Simulation summary

perovskite magnesium metagermanate was studied in r²SCAN (remark: without LO-TO splitting), where its top optical phonon equals 773 cm-1. As measured, MgGeO3 (R-3) has a highest zone-centre phonon of 722 cm⁻¹ (powder, Raman and infrared spectroscopy).
CaRhN (P4₂/mmc, no. 131) was studied in isotropic Eliashberg theory in PBEsol, where its superconducting temperature by isotropic Eliashberg theory equals 2.3 K.
Within HSE06, alpha-dipotassium ditelluride is found to have a calculated band gap of 0.96 eV.
Li₆TiSi₂O₉ (Cmc2₁, no. 36) was studied in HSE06, where its calculated least direct gap equals 5.55 eV.
Within r²SCAN, AgYS₂ (I4₁md, no. 109) is found to have a net moment of 0.00 μB/atom.
Within r2SCAN+rVV10, Ag₂BeGeTe₄ (I4̄, no. 82) is found to have a mean electron mass of 0.28 m_e.
Within r²SCAN, Ba₂PdHg (Fm3̄m, no. 225) is found to have an energy of formation of -0.49 eV/atom.
LaOsPO (P4/nmm, no. 129) was studied in PET-MAD, Reuss's bound at 300 K (on a structure that the potential relaxed and DFT didn't), where its Reuss bulk modulus at 300 K by a learned potential equals 109 GPa.
ScMnFe₄ (F4̄3m, no. 216) was studied in r²SCAN, where its net moment equals 2.16 μB/atom.
Pb2TiO4 (Imm2) was studied in r²SCAN, where its density equals 8.08 g/cm³ and its cohesive energy equals 5.20 eV/atom.
Hg₂AuSbF₆ (P3̄1m, no. 162) was studied in r2SCAN+rVV10, where its net moment equals 0.00 μB/atom.
Within r²SCAN, Zr₃Ru₃SbAs₂ (P6̄2m, no. 189) is found to have a net moment of 0.00 μB/atom.
Bi₂O₂(TeO₃) (Aem2, no. 39) was studied in r2SCAN, of the electrons alone, at long wavelengths, where its birefringence equals 0.065 and its refractive index equals 2.271. Experimentally, it has a refractive index of 2.36 (smirnite, at 589 nm, middle principal value).
Within r2SCAN+rVV10, Li2SnBi (P4/mmm) is found to have a density of 6.41 g/cm³, an energy above competing phases of 63 meV/atom, a cohesive energy of 2.67 eV/atom and a states at Fermi level of 0.32 per eV per atom.
Lu(BF₄)F₂ (Pca2₁, no. 29) was studied in r²SCAN, where its energy of formation equals -3.73 eV/atom.
Rb₃Au₃P₂ (R3̄m, no. 166) was studied in r2SCAN+rVV10, where its calculated least direct gap equals 1.51 eV.